{"formula": "TiAl3-type TaPd₃", "measured": "volume 15.01 Å³/atom (diffraction)", "xc": "optB86b-vdW", "atomic volume [Å³/atom]": 15.2}
{"formula": "Pt₂Al₃", "sg": "P-3m1", "xc": "revTPSS", "atomic volume [Å³/atom]": 15.9}